As measured, Pt2Si (I4/mmm) has a volume of 15.49 Å³/atom (diffraction). LDA predicts that alpha-Pt₂Si has a V/N of 14.0 Å^3/atom.